| Compound | Symmetry | System | experimental value | Method | Result |
|---|---|---|---|---|---|
| Sc₂InAlN₄ | R-3m | R-3m-type order, 20% pairs of dissimilar atoms | - | DFT-PBEsol | D_calc 5.515 g/cm³; mean NN distance 2.187 angstrom; lattice parameter a 3.133 angstrom; c 61.17 angstrom |
| C15 MgZn₂ | - | - | MgZn2 (η', distorted Ni2In (B8_2) type, P21/m): density 4.34 g/cm³ (density from lattice constants, precipitate in Al-Zn-Mg alloy, electron diffraction) | DFT-PBEsol | D_calc 5.385 g/cm³; mean NN distance 2.714 angstrom; lattice parameter a 7.259 angstrom; Zn-site bond length averaged over the 6 nearest neighbours 2.567 angstrom |
| Ni2OS | R-3m | - | - | DFT-PBE | D_calc 6.157 g/cm³; mean NN distance 2.205 angstrom; lattice parameter a 3.151 angstrom; c 15.57 angstrom; Ni-site bond length averaged over the 6 nearest neighbours 2.236 angstrom |
| MgGeZn2O4 | Cm | - | - | DFT-PBE | D_calc 4.736 g/cm³; mean NN distance 1.957 angstrom; lattice parameter a 12.13 angstrom; b 3.303 angstrom; c 5.584 angstrom; angle between the a and c axes of the conventional cell 113.9 deg |
| Sr₂Hg₂CTe | P-6 | - | - | DFT-PBE | D_calc 7.225 g/cm³; mean NN distance 2.907 angstrom; lattice parameter a 8.014 angstrom; c 8.876 angstrom; Sr-site bond length averaged over the 10 nearest neighbours 3.396 angstrom |
| IrCo₂NiGe₄ | P4/mmm | - | - | DFT-PBEsol | D_calc 10.82 g/cm³; mean NN distance 2.515 angstrom; lattice parameter a 2.918 angstrom; c 11.88 angstrom; Ge-site bond length averaged over the 14 nearest neighbours 2.712 angstrom |
| Cu₂Te | Fm-3m | - | a = 6.12 Å (cubic high-temperature, high-temperature phase, above 568 C); Cu2Te (phase not stated): density 7.27 g/cm³ | DFT-PBE | D_calc 7.186 g/cm³; mean NN distance 2.674 angstrom; lattice parameter a 6.175 angstrom; Te-site bond length averaged over the 8 nearest neighbours 2.674 angstrom |
| SnO₂ | I4/mmm | - | SnO2 (cassiterite, P42/mnm): density 6.99 g/cm³ (gem-quality mineral) | DFT-PBEsol | D_calc 2.836 g/cm³; mean NN distance 1.919 angstrom; lattice parameter a 10.63 angstrom; c 6.249 angstrom; Sn-site bond length averaged over the 4 nearest neighbours 1.922 angstrom |
| zinc-blende BAs | - | - | density 5.22 g/cm³ (zincblende, 300 K), a = 4.777 Å (cubic, 298 K) | DFT-PBEsol | D_calc 5.212 g/cm³; mean NN distance 2.070 angstrom; lattice parameter a 4.781 angstrom; As-site bond length averaged over the 4 nearest neighbours 2.070 angstrom |
| Sr₃PbF₈ | Cmmm | - | - | DFT-PBE | D_calc 5.053 g/cm³; mean NN distance 2.539 angstrom; lattice parameter a 8.327 angstrom; b 11.78 angstrom; c 4.166 angstrom; Sr-site bond length averaged over the 8 nearest neighbours 2.542 angstrom |
| CuScSbCl | R3m | - | - | PBE+D3(BJ) | D_calc 5.094 g/cm³; mean NN distance 2.624 angstrom; lattice parameter a 3.421 angstrom; c 25.63 angstrom; Sb-site bond length averaged over the 4 nearest neighbours 2.881 angstrom |
| Nb2AlC MAX phase | P63/mmc | - | density 6.34 g/cm³ (polycrystal), a = 3.106 Å (powder, X-ray diffraction) | DFT-PBEsol | D_calc 6.530 g/cm³; mean NN distance 2.339 angstrom; lattice parameter a 3.089 angstrom; c 13.83 angstrom; Nb-site bond length averaged over the 3 nearest neighbours 2.168 angstrom |
| TaNbS₂Te₂ | P3m1 | - | - | r²SCAN+D3(BJ) | D_calc 7.048 g/cm³; mean NN distance 2.578 angstrom; lattice parameter a 3.501 angstrom; c 13.16 angstrom; Nb-site bond length averaged over the 6 nearest neighbours 2.635 angstrom |
| HgBiS₂ | P3m1 | - | - | rev-vdW-DF2 | D_calc 6.277 g/cm³; mean NN distance 2.701 angstrom; lattice parameter a 4.535 angstrom; c 7.037 angstrom; Hg-site bond length averaged over the 3 nearest neighbours 2.704 angstrom |
| CeB₅C | P4mm | - | - | DFT-PBE | D_calc 5.130 g/cm³; mean NN distance 1.785 angstrom; lattice parameter a 4.129 angstrom; c 3.915 angstrom; Ce-site bond length averaged over the 24 nearest neighbours 2.981 angstrom |
| InNaO | P4/mmm | - | - | DFT-PBE | D_calc 4.851 g/cm³; mean NN distance 2.306 angstrom; lattice parameter a 3.421 angstrom; c 4.498 angstrom; Na-site bond length averaged over the 2 nearest neighbours 2.419 angstrom |